| Crystal | Space group | Case | Method | Theoretical bandgap energy [eV] | lab value |
|---|---|---|---|---|---|
| orthorhombic ordered W0.5Mo0.5N | Pmma, no. 51 | +3% uniaxial deformation along [010], cell otherwise fixed | r2SCAN | 0.00 | - |
| trigonal In2Au | P-3m1, no. 164 | - | r2SCAN | 0.00 | In2Au (Fm-3m): band gap = 0 eV (a metal, no gap) |
| monoclinic ordered Al2S1.5Se1.5 | P2/m, no. 10 | [100] axis strained uniaxially by +0.75% | LDA | 0.41 | - |
| Hf3SiO8 | C2/m | - | mBJ | 4.38 | - |
| beta-P4S5 | - | shear strain of +1.8% between the [100] and [010] directions | PBE0@PBE | 3.89 | - |
| PtNi2Al3 | Fmm2 | +2.4% uniaxial strain along [100], other dimensions held | optB88-vdW | 0.00 | - |
| trigonal WSSe | P3m1, no. 156 | [11-20] axis strained uniaxially by -1.5% | PBE+D3(BJ) | 0.82 | WSSe (P3m1): optical gap = 1.9 eV (film, 1 layer, 0 K, photoluminescence) |
| orthorhombic Au2TeO3 | Pma2, no. 28 | - | r2SCAN | 0.95 | - |
| GaAlO3 | R-3c | - | HSE06@PBE | 4.80 | GaAlO3 (alloy, R-3c): band gap = 6.45 eV (film, XPS energy-loss onset) |
| orthorhombic ordered Ba0.5Sr0.5PbO3 | Imm2, no. 44 | - | PBEsol+D3(BJ) | 0.37 | - |
| trigonal PbHgSSe | P3m1, no. 156 | - | HSE06@PBE | 0.94 | - |
| cubic TaSrSbO6 | F-43m, no. 216 | - | PBE | 2.00 | - |
| BaHgF4 | R-3m | - | PBE0@PBE | 5.08 | - |
| cubic Laves phase Pd2Sr | - | - | LDA | 0.00 | - |
| LiGaSe2 | Ibam | - | PBEsol | 1.65 | LiGaSe2 (Pna21): band gap = 3.34 eV (single crystal, 298 K) |
| SnO2 | P6422 | - | HSE03 | 3.48 | SnO2 (P42/mnm): band gap = 3.47 eV (298 K) |